First-principles data

With DFT-HSE06, we obtain for NaAgAl$_{2}$Se$_{4}$ (space group I$\bar{4}$) a computed direct band gap of 2.92 eV and a computed E$_{g}$ (with SOC) of 2.82 eV.
Calculations on CuInTiS$_{3}$ (space group Cmcm) with DFT-HSE06 yield a computed direct band gap of 0.41 eV and a computed E$_{g}$ (with SOC) of 0.37 eV.
With DFT-HSE06, we obtain for NaLa4AgO8 (space group Pmna) a computed direct band gap of 2.84 eV and a computed E$_{g}$ (with SOC) of 2.68 eV.
With DFT-HSE06, we obtain for Al2HfSiSe4 (space group P-3m1) a computed direct band gap of 1.54 eV, a computed E$_{g}$ (with SOC) of 0.63 eV, a density ρ of 4.40 g/cm3 and an energy relative to the most stable decomposition products of 34 meV atom⁻¹.
With HSEsol, we obtain for SbAs3O9 (space group P21/c) a computed direct band gap of 4.28 eV, a computed E$_{g}$ (with SOC) of 4.24 eV, a density ρ of 3.65 g/cm3 and an energy relative to the most stable decomposition products of 76 meV atom⁻¹.
Calculations on CaBi2O(BO3)2 (space group Pnma) with DFT-HSE06 yield a computed direct band gap of 4.38 eV.
Calculations on Ni$_{8}$O$_{7}$(O$_{2}$) (space group R$\bar{3}$m) with r²SCAN+U+rVV10 yield a computed direct band gap of 2.92 eV.
With DFT-HSE06, we obtain for Ba3VSe5 (space group P-3c1) a computed direct band gap of 0.59 eV.
With DFT-HSE06, we obtain for TaO(AsO$_{4}$) (space group Pnma) a computed direct band gap of 4.76 eV and a computed E$_{g}$ (with SOC) of 4.70 eV.
With DFT-HSE06, we obtain for strontium zinc oxysulfide (space group P6$_{3}$mc) a computed direct band gap of 3.88 eV and a computed E$_{g}$ (with SOC) of 3.85 eV.
With DFT-HSE06, we obtain for MgGeV2O8 (space group P-4) a computed direct band gap of 5.37 eV, a density ρ of 2.18 g/cm3 and an energy relative to the most stable decomposition products of 18 meV atom⁻¹.
When CuTaO3 (R-3c) is measured, the band gap is 2.23 eV (powder, diffuse reflectance). Calculations on CuTaO3 (space group R-3) with DFT-HSE06 yield a computed direct band gap of 2.98 eV.
With DFT-HSE06, we obtain for Rb2Hg2PdI8 (space group C2/m) a computed direct band gap of 2.22 eV.
Calculations on AgInHfS$_{4}$ (space group P2/m) with r²SCAN+rVV10 yield a computed direct band gap of 0.98 eV.
With DFT-HSE06, we obtain for GaAl2Si2As3 (space group Pmn21) a computed direct band gap of 1.64 eV.
Calculations on Ir2(SO4)3 (space group R-3) with DFT-HSE06 yield a computed direct band gap of 3.98 eV, a computed E$_{g}$ (with SOC) of 3.84 eV, a density ρ of 5.19 g/cm3 and an energy relative to the most stable decomposition products of -80 meV atom⁻¹.
Calculations on RuGa$_{2}$Sb$_{6}$ (space group P$\bar{1}$) with DFT-HSE06 yield a computed direct band gap of 0.66 eV and a computed E$_{g}$ (with SOC) of 0.55 eV.
With DFT-HSE06, we obtain for In$_{4}$AlAs$_{5}$ (space group R3m) a computed direct band gap of 0.75 eV and a computed E$_{g}$ (with SOC) of 0.62 eV.
Calculations on CsTa₂O₅F (space group Pna2₁, #33) with DFT-HSE06 yield a computed direct band gap of 5.49 eV.
Calculations on Ba$_{3}$W$_{2}$O$_{9}$ (space group R$\bar{3}$c) with DFT-r2SCAN yield a computed direct band gap of 3.97 eV.
With HSE06+D3, we obtain for PtRuP$_{8}$F$_{24}$ (space group Amm2) a computed direct band gap of 2.64 eV, a computed E$_{g}$ (with SOC) of 2.64 eV, a density ρ of 2.93 g/cm3 and an energy relative to the most stable decomposition products of 82 meV atom⁻¹.
With r²SCAN+U, we obtain for FeAl(AsO4)2 (space group C2) a computed direct band gap of 3.58 eV and a computed E$_{g}$ (with SOC) of 3.56 eV.
Calculations on BiSbO4(OH)2 (space group P1) with DFT-HSE06 yield a computed direct band gap of 2.52 eV.
With DFT-HSE06, we obtain for AuVO$_{4}$ (space group C2/c) a computed direct band gap of 3.21 eV, a density ρ of 4.85 g/cm3 and an energy relative to the most stable decomposition products of 18 meV atom⁻¹.